{"formula": "ordered In0.5Al0.5Sb", "sg": "R3m", "case": "+4.5% [1-100]/[0001] shear strain", "xc": "PBE", "remark": "without LO-TO splitting", "highest optical phonon frequency at Γ [cm^-1]": 298}
{"formula": "SiO2", "sg": "P6222", "case": "under 4 GPa", "xc": "r²SCAN", "electron band mass [m0]": 0.53, "measured": "SiO2 (amorphous): electron mass 0.5 m_e (film, tunnelling effective mass, thermally grown thin oxide, Fowler-Nordheim tunnelling)"}
{"formula": "Hg6SeTe5", "sg": "P3m1", "case": "+1.2% [1-100]/[0001] shear strain", "xc": "PBEsol", "computed VBM–CBM gap [eV]": 0.0}
{"formula": "BaAl4", "sg": "I4/mmm", "case": "+4.5% biaxial strain in the (001) plane", "xc": "PBE", "density of states within about 0.2 eV of the Fermi energy [states/eV per atom]": 0.344, "elastic strain energy [meV/atom]": 24.36, "avg. in-plane stress (+ = tension) [GPa]": 3.242}
{"formula": "VSSe", "sg": "P-6m2", "xc": "LDA", "density of states within about 0.2 eV of the Fermi energy [states/eV per atom]": 0.800, "spin polarisation of the electronic states near the Fermi level [%]": -16.83, "largest on-site spin moment [μB]": 0.510}
{"formula": "Al3B5N8", "sg": "C2", "xc": "HSE06@PBE", "computed minimum vertical band gap [eV]": 4.330}
{"formula": "AlAs", "sg": "P63/mmc", "xc": "LDA", "remark": "without LO-TO splitting", "highest optical phonon frequency at Γ [cm^-1]": 439, "measured": "AlAs (zinc blende, F-43m): highest zone-centre phonon 363 cm⁻¹ (Raman)"}
{"formula": "Pb2Nb2O7", "sg": "Fd-3m", "case": "-0.8% biaxial strain in the (001) plane", "xc": "PBE", "cell volume per atom [Å³/atom]": 14}
{"formula": "Ti2Se", "sg": "P-3m1", "xc": "LDA", "cell volume per atom [Å³/atom]": 17, "measured": "Ti2Se (Pnnm): volume 16.46 Å³/atom (diffraction)"}
{"formula": "Cs3BrI2", "sg": "P4/mmm", "case": "+1.5% (001) biaxial strain", "xc": "MACE-MPA-0 (machine-learned potential)", "elastic strain energy [meV/atom]": 1.560, "avg. in-plane stress (+ = tension) [GPa]": 0.341}
{"formula": "FeVN2", "sg": "P-4m2", "case": "uniaxial [100] strain of -2%", "xc": "PBEsol", "density of states within about 0.2 eV of the Fermi energy [states/eV per atom]": 0.789, "average Fermi velocity [10⁵ m/s]": 2.247, "spin polarisation of the electronic states near the Fermi level [%]": -1.75, "largest on-site spin moment [μB]": 0.263, "elastic strain energy [meV/atom]": 2.212, "stress along the uniaxial loading direction (positive for tension) [GPa]": -3.343}
{"formula": "antiperovskite AlSc3C", "sg": "Pm-3m", "xc": "SCAN", "formation energy [eV/atom]": -0.7}
{"formula": "ordered Sc0.5Ga0.5N", "sg": "R-3m", "case": "at the lattice parameters of ScAlN2", "xc": "PBE", "elastic stiffness c33 [GPa]": 505.0, "elastic stiffness c44 [GPa]": 131.8}
{"formula": "BP", "sg": "P63mc", "case": "under 10 GPa", "xc": "LDA", "lattice parameter a [Å]": 3.109, "c lattice constant [Å]": 5.163, "density ρ [g/cm^3]": 3.211, "average nearest-neighbor distance [Å]": 1.910, "measured": "BP (zincblende, F-43m) at ambient pressure: density 2.9693 g/cm³"}
{"formula": "Al3PAsSb", "sg": "P3m1", "case": "uniaxial [11-20] strain of +2%", "xc": "PBE0", "computed minimum vertical band gap [eV]": 1.788}
{"formula": "orthorhombic BiNiO3", "sg": "Pnma", "case": "+3% biaxial strain in the (001) plane", "xc": "CHGNet 0.3.0 (machine-learned potential)", "cell volume per atom [Å³/atom]": 12}